Computed values

At the HSE06+D3(BJ) level, VS2 in R-3m (remark: without LO-TO splitting) shows a highest-frequency Γ mode without LO–TO splitting of 444 1/cm. In experiments on VS2 (P-3m1), the highest zone-centre phonon is 390 cm⁻¹ (powder, 5 K, far-infrared absorption in a CsI pellet).
According to DFT-PBEsol, V2WTaC4 in P2/m, no. 10 (remark: without LO-TO splitting) has a highest-frequency Γ mode without LO–TO splitting of 729 1/cm.
At the DFT (r2SCAN) level, Ag2BaSe2 in I41/amd, no. 141 (remark: without LO-TO splitting) shows a highest-frequency Γ mode without LO–TO splitting of 240 1/cm.
At the hybrid DFT (HSE06) level, Zr3Zn in Pmmm (remark: without LO-TO splitting) shows a highest-frequency Γ mode without LO–TO splitting of 192 1/cm.